First-principles data

formula & symmetry & system & functional & result & measured \\
\hline
β-GaS & P63/mmc & +1.5% uniaxial strain along [0001] & rev-vdW-DF2 & lowest optical phonon at the zone centre (negative if imaginary) 30.00 cm⁻¹; mean lattice thermal conductivity at 300 K 21.28 W/(m K); lattice thermal conductivity across the c axis at 300 K 31.23 W/(m K); lattice thermal conductivity along the c axis at 300 K 1.389 W/(m K); mean lattice thermal conductivity at 300 K with a single isotope of each element 22.75 W/(m K) & unstrained GaS (P63/mmc): thermal conductivity 10 W/(m K) (single crystal, in the basal plane, 295 K, steady-state heat flow) \\
wurtzite zinc monoselenide & - & +0.5% uniaxial strain along [11-20] & PBEsol+U & lowest optical phonon at the zone centre (negative if imaginary) 51.64 cm⁻¹; mean electronic relative permittivity 7.053; long-wavelength refractive index (mean over directions) 2.656 & unstrained ZnSe (F-43m): refractive index 2.4 (infrared); unstrained ZnSe (phase not stated): electronic permittivity 5.9 (optical dielectric constant) \\
Sr$_{2}$Ni$_{2}$OSe$_{2}$F$_{2}$ & I4/mmm & at 12 GPa & PET-OMat-S (machine-learned potential) & lowest optical phonon at the zone centre (negative if imaginary) 118.3 cm⁻¹ & - \\
SiGe & Fmmm & at 1 GPa & DFT-LDA & lowest optical phonon at the zone centre (negative if imaginary) 99.64 cm⁻¹ & - \\
Ti$_{3}$Mo$_{2}$ intermetallic & R$\bar{3}$m & +2% biaxial strain in the (0001) plane & HSE06 hybrid DFT & lowest optical phonon at the zone centre (negative if imaginary) 123.7 cm⁻¹ & - \\
niobium titanium carbide (NbTi$_{5}$C$_{6}$) & P$\bar{3}$m1 & -1.5% uniaxial strain along [0001] & GFN1-xTB (tight binding) & lowest optical phonon at the zone centre (negative if imaginary) 99.80 cm⁻¹ & - \\
YHfPtPd intermetallic & F$\bar{4}$3m & - & HSE06 hybrid DFT & lowest optical phonon at the zone centre (negative if imaginary) 16.87 cm⁻¹ & - \\
rubidium platinum oxide (Rb$_{2}$PtO$_{2}$) & Immm & - & DFT (PBEsol) & lowest optical phonon at the zone centre (negative if imaginary) 64.47 cm⁻¹; mean electronic relative permittivity 4.567; long-wavelength refractive index (mean over directions) 2.137 & - \\